crystal; space group; functional; E_form [eV per atom]; observed
LaZn11; I41/amd; DFT-r2SCAN; -0.27; formation enthalpy -257 kJ/mol (give or take 0.024, at 298 K, by solution calorimetry in tin)
KInO (potassium indium oxide); C2/m; optB86b-vdW; -1.23; -